First-principles data

GW (G₀W₀@PBEsol) run on As3 Ga4 P1 in P-43m finished: calculated electronic band gap = 1.2 eV; vs measured: As3 Ga4 P1 (alloy, F-43m): band gap 1.72 eV (film, photoluminescence)
PBEsol run on wurtzite mercury telluride finished: calculated electronic band gap = 0.0 eV; vs measured: HgTe (F-43m): band gap 0.0 eV (300 K)